Simulation summary

D022 NbAl3 (space group I4/mmm), Re substituting for Nb, 1 in 9 by DFT (PBEsol) => density of states within about 0.4 eV of the Fermi level 0.238 states/eV per atom
PtAg5 (space group P-62m), (10-10) surface, 12.8 Å film by r2SCAN+SOC => density of states within about 0.2 eV of the Fermi level 0.287 states/eV per atom
GaCoRhNb (space group F-43m, cubic) by PET-OMat-S (machine-learned potential) => formation energy -0.4 eV/atom
Mg3CaB16 (space group Pm, monoclinic) by DFT (PBEsol) (remark: doubtful: the gap is so narrow that the bands may be inverted) => hole mass (harmonic mean over directions) 0.506 m_e
Ga2Au2Sb (space group P63/mmc, hexagonal) by DFT (PBEsol) => bulk modulus 93 GPa
Al3RhRu2 (space group P4/mmm, tetragonal) by AM05 => density of states within about 0.4 eV of the Fermi level 0.577 states/eV per atom
Nb2RhCo2 (space group P4/mbm), Ag substituting for Rh, 1 in 6 by rev-vdW-DF2 (remark: doubtful: it includes the strain energy of another functional's geometry) => substitution energy 1.0 eV
FeHfP (space group Pnma, orthorhombic), C atom occupying a P lattice site (C_P), 1 out of 8 by optB86b-vdW => density of states within about 0.4 eV of the Fermi level 0.695 states/eV per atom
Ga3InSb4 (space group Pm-3m, cubic) by LAK => density of states within about 0.4 eV of the Fermi level 0.521 states/eV per atom
Sn4S3Se2Te3 (space group Cm), Ga substituting for Sn (next to 3 S, 2 Se and 1 Te), 1 in 8 by MACE-MPA-0 (machine-learned potential) => substitution energy 0.0 eV
Cd2GeAs4 (space group Pnma) by M06-2X => computed widest gap near the Fermi level 3.001 eV, computed gap between filled and empty levels 3.001 eV
pyrite-type SiN2, As atom occupying a Si lattice site (As_Si), 1 out of 8 by HSE06 hybrid DFT => substitution energy 6.4 eV
HfCaO3(0001) (space group R-3, rhombohedral), d_slab = 10.1 Å by SevenNet-l3i5+D3(BJ) (machine-learned potential) => surface energy 1.1 J/m2
BaZrN2 (space group P4/nmm), (100) surface, 10.3 Å film by HSE12s => ionization potential 3.3 eV
Ru2B3 (space group P63/mmc), Ga substituting for B (3-fold site), 2.38% Ga by DFT (PBEsol) => density of states within about 0.4 eV of the Fermi level 0.209 states/eV per atom
CoSc(110) (space group Pm-3m, cubic), d_slab = 13.0 Å by DFT-LDA (remark: doubtful) => work function 4.3 eV
Zn4AgCu3Li (space group Imm2, orthorhombic) by DFT (PBEsol) => formation energy -0.1 eV/atom
NbSn2 (space group I4/mcm), (101) surface, 8.6 Å film by HSE06 hybrid DFT => computed band gap 0.0 eV [measured: bulk NbSn2 (Fddd): band gap = 0 eV (a metal, no gap)]
Al4PAs3(11-20) (space group P3m1, trigonal), d_slab = 4.0 Å by WC => computed smallest direct gap 2.190 eV
BeRbCl3(010) (space group Cmc21, orthorhombic), d_slab = 6.9 Å by PET-OMAD-S (machine-learned potential) => surface energy 0.1 J/m2
Al4CuRh5 (space group P4/mmm, tetragonal) by DFT (PBEsol) => density of states within about 0.4 eV of the Fermi level 0.395 states/eV per atom
CdHg2ZnTe4 (space group P-42m), In substituting for Zn, 1 in 4 by MACE-MPA-0 (machine-learned potential) => substitution energy 0.5 eV
SnGa2Sr5 (space group Fmmm, orthorhombic), neutral vacant Ga site (Va_Ga), 32-atom supercell by r2SCAN+SOC => density of states within about 0.4 eV of the Fermi level 0.733 states/eV per atom
CuAu-ordered CuInS2 (space group P-4m2) by HSE06 hybrid DFT => onset of strong absorption (10 per μm) 2.516 eV, reflectance at 589 nm 22.63 %, refractive index at 589 nm 2.786, extinction coefficient at 589 nm 0.264, refractive index at 193 nm 2.452, extinction coefficient at 193 nm 1.479 [measured: CuInS2 (chalcopyrite, I-42d): refractive index = 2.6]
Ga4Ti3Hf9N2 (space group I4mm, tetragonal) by r2SCAN meta-GGA => density of states within about 0.4 eV of the Fermi level 0.881 states/eV per atom, energy of mixing from Ti6Ga2N and Hf6Ga2N in the P4/mmm structure 3.882 meV/atom
BiSbSTeSe (space group Cm) by PET-OMat-S+D3(BJ) (machine-learned potential) => formation energy -0.3 eV/atom
PtHf3S8 (space group P2/m, monoclinic), free-standing 2D crystal, 1L by rVV10 => ionization potential 6.4 eV
Rb6TeSF2 (space group Fm-3m, cubic) by DFT-LDA => bulk modulus 27 GPa
V2TaTiO6 (space group R3, rhombohedral), Mo atom occupying a vanadium lattice site (Mo_V) (site 1 of 2), 1 out of 8 by r2SCAN+rVV10 => spin polarisation near the Fermi level -23.57 %, net spin moment of the cell 19 μB, largest spin moment on one atom 2.147 μB
NbTa11Hf4C12 (space group R3m, rhombohedral) by HSE06 hybrid DFT => density of states within about 0.4 eV of the Fermi level 0.323 states/eV per atom
SiBi3O7 (space group P63, hexagonal), neutral vacant O site (Va_O) (1-fold site), 44 atoms per supercell, pure elements as reference by HSE06 hybrid DFT (remark: doubtful: it includes the strain energy of another functional's geometry) => formation energy 0.9 eV
Pb7SnS2Se2Te4 (space group I4mm, tetragonal) by rMS-RPBEl (remark: doubtful: it includes the strain energy of another functional's geometry) => formation energy -0.4 eV/atom